Computed values

Formula & Symmetry & expt. & Functional & Shear modulus [GPa] & Young's modulus [GPa] & Poisson ratio & Density [g/cm³] & Hydrostatic bulk modulus [GPa] & Universal anisotropy index \\
\hline
KMnHP$_3$O$_{10}$ & P$\bar{1}$ & - & r2SCAN+U & 26.2 & 57.1 & 0.09 & 2.73 & 17.1 & 3.2 \\
Ca2CoZnN & P4/mmm & - & r2SCAN & 42.7 & 106 & 0.25 & 4.05 & 65.7 & 2.1 \\
YHfZn17 & R3m & - & r2SCAN & 65.8 & 163 & 0.24 & 8.04 & 104 & 0.01 \\
ordered GaAs$_{0.75}$P$_{0.25}$ & P$\bar{4}$3m & - & r2SCAN & 50.1 & 123 & 0.23 & 5.03 & 76.1 & 0.42 \\
Co$_4$Zn$_5$ & I4/mmm & - & r2SCAN & 61.9 & 162 & 0.31 & 8.46 & 138 & 2.0 \\
Nb$_3$Sb(PO$_4$)$_6$ & R3 & - & r2SCAN & 29.3 & 74.4 & 0.27 & 3.27 & 52.5 & 1.4 \\
Sc$_2$AgZn$_{16}$ & R3m & - & r2SCAN & 52.8 & 135 & 0.27 & 7.22 & 99.4 & 0.06 \\
Sr3Mg2Al7 & R-3m & - & r2SCAN & 39.3 & 93.8 & 0.19 & 3.00 & 50.9 & 0.01 \\
MgScNb$_2$N$_4$ & P2/m & - & r2SCAN & 156 & 387 & 0.24 & 6.06 & 250 & 0.20 \\
La$_6$Ni$_6$P$_{17}$ & I$\bar{4}$3m & - & r2SCAN & 64.3 & 161 & 0.25 & 5.37 & 106 & 0.11 \\
La5Mg4Zn4 & I4/m & - & r2SCAN & 18.1 & 47.4 & 0.31 & 5.10 & 42.1 & 1.8 \\
MgTaN2 & P4/mmm & - & r2SCAN & 201 & 485 & 0.21 & 9.55 & 276 & 0.13 \\
Ca$_2$Au$_2$Zn & Immm & - & r2SCAN & 21.9 & 58.9 & 0.34 & 7.82 & 61.6 & 0.94 \\
alpha-PtO$_2$ & P$\bar{3}$m1 & density = 10.2 g/cm³; PtO2 (Pa-3): bulk modulus = 314 GPa & r2SCAN+rVV10 & 66.0 & 162 & 0.23 & 11.1 & 56.2 & 7.3 \\
MnTe$_6$O$_{13}$ & R$\bar{3}$ & - & r2SCAN+U & 31.1 & 74.8 & 0.20 & 5.77 & 42.0 & 0.59 \\
La$_2$MgPt$_3$Zn$_4$ & P$\bar{4}$m2 & - & r2SCAN & 27.3 & 74.8 & 0.37 & 9.68 & 97.7 & 0.48 \\
EuCuSn$_2$ & Cmcm & - & r2SCAN & 31.2 & 79.8 & 0.28 & 7.70 & 58.8 & 0.31 \\
Sc$_6$GeP$_2$Se$_3$ & C2/m & - & r2SCAN & 61.0 & 149 & 0.22 & 4.43 & 89.7 & 0.34 \\
6H-perovskite Ru$_2$ErBa$_3$O$_9$ & - & - & r2SCAN & 60.2 & 157 & 0.31 & 7.10 & 134 & 0.18 \\
Ba2SrAl2Si2 & Immm & - & r2SCAN & 24.4 & 60.1 & 0.23 & 3.70 & 36.7 & 0.61 \\
Sc2GaF9 & P-3m1 & - & r2SCAN & 48.4 & 126 & 0.30 & 2.99 & 107 & 4.2 \\
C$_{14}$H$_9$IN$_2$ & P$\bar{1}$ & - & r2SCAN+rVV10 & 4.3 & 11.6 & 0.35 & 1.91 & 11.7 & 3.0 \\
Yb$_2$Pd$_2$Cd & P4/mbm & - & r2SCAN & 28.6 & 75.8 & 0.33 & 10.3 & 73.2 & 0.61 \\
PtC10N2H8Cl4 & P-1 & - & r2SCAN+rVV10 & 6.3 & 16.5 & 0.31 & 2.66 & 13.6 & 4.2 \\
ZrNiPtIn & F$\bar{4}$3m & - & r2SCAN & 36.2 & 101 & 0.40 & 11.3 & 164 & 2.0 \\
Hf$_4$AlSnN$_2$ & P$\bar{6}$m2 & - & r2SCAN & 104 & 257 & 0.24 & 11.5 & 165 & 0.09 \\
CaMn$_8$S$_{16}$ & P$\bar{3}$m1 & - & r2SCAN+rVV10 & 28.1 & 69.8 & 0.24 & 3.42 & 40.1 & 1.8 \\
CaSiF6 & R-3, No. 148 & CaSiF6 (tetragonal): density = 2.662 g/cm³ & r2SCAN & 19.9 & 38.2 & -0.04 & 2.80 & 8.3 & 7.8 \\
V2MoO8 & C2/m & - & r2SCAN & 80.6 & 209 & 0.29 & 3.94 & 167 & 1.1 \\
NaScSi2O6 & C2/c & - & r2SCAN & 64.3 & 162 & 0.26 & 3.21 & 110 & 0.52 \\
CsRb3Ag2Sb2 & Pm & - & r2SCAN+rVV10 & 7.3 & 19.4 & 0.32 & 4.65 & 18.2 & 2.7 \\
Ca$_2$PtZn$_2$ & C2/m & - & r2SCAN & 18.1 & 48.3 & 0.33 & 5.99 & 47.0 & 1.4 \\